At the MACE-MPA-0 (machine-learned potential) level, NbCo in #51 shows a volume of 14.2 Å³/atom.
According to DFT (r2SCAN), Ga₃AlAs₄ in #156 has a volume of 22.8 Å³/atom.
At the HISS level, Cu₂FeI₄ in #121 shows a volume of 32.7 Å³/atom.
In experiments on unstrained SiC (8-layer polytype, P63mc), the volume is 10.34 Å³/atom (diffraction). According to DFT-LDA, 8H-carborundum (+3% uniaxial strain along [1-100]) has a volume of 10.4 Å³/atom.
According to DFT (PBEsol), Ba₃MgO₄ in #47 has a volume of 18.3 Å³/atom.
Measurements on GaAsO4 (P3121) find a volume of 13.61 Å³/atom (173 K, diffraction). At the DFT-LDA level, GaAsO4 in Cmmm shows a volume of 9.4 Å³/atom.
According to DFT (PBEsol), Cs₂LaLuS₄ in #164 has a volume of 29.0 Å³/atom.
According to DFT-LDA, Hf₃InN₄ in #221 has a volume of 11.6 Å³/atom.
According to DFT (r2SCAN), Ba₂ScAgO₄ in #123 has a volume of 17.9 Å³/atom.
According to DFT (r2SCAN), WNi₂ in #71 has a volume of 12.1 Å³/atom.
At the hybrid DFT (HSE06) level, MgZn₃Te₄ in #6 shows a volume of 30.2 Å³/atom.
According to r2SCAN-L, ScCuSi in #194 (-0.8% biaxial strain in the (0001) plane) has a volume of 15.9 Å³/atom.
According to DFT (r2SCAN), Ta2W2Cu in I4/mmm has a volume of 15.9 Å³/atom.
At the DFT (r2SCAN) level, Cd₂Zn₃S₂Se₃ in #160 (+1% biaxial strain in the (11-20) plane) shows a volume of 24.0 Å³/atom.
At the MACE-MPA-0 (machine-learned potential) level, magnesium silicon arsenide in #33 shows a volume of 24.3 Å³/atom.
At the AM05 level, HfZrTaN₃ in #15 shows a volume of 11.2 Å³/atom.
At the SCAN level, VPtAl₂ in #123 shows a volume of 13.9 Å³/atom.
According to hybrid DFT (HSE06), LaInTe in P4/nmm has a volume of 30.9 Å³/atom.
According to vdW-DF2, Mg3ZnO4 in Pmmm (+2.4% biaxial strain in the (001) plane) has a volume of 10.6 Å³/atom.
At the r2SCAN+SOC level, TaTi₃C₂Si₂ in #25 shows a volume of 13.8 Å³/atom.
According to HSE06+D3(BJ), In₄TeSe₂S in #8 (-3% biaxial strain in the (100) plane) has a volume of 27.7 Å³/atom.
At the MACE-MPA-0 (machine-learned potential) level, InGa₂AsSb₂ in #156 shows a volume of 30.0 Å³/atom.
At the DFT (r2SCAN) level, BaPbPtO₃ in #12 shows a volume of 17.0 Å³/atom.
Experiment gives Li2Te (Fm-3m) a volume of 22.93 Å³/atom (diffraction). At the PET-OMAD-S (machine-learned potential) level, Li2Te in P4/nmm shows a volume of 20.8 Å³/atom.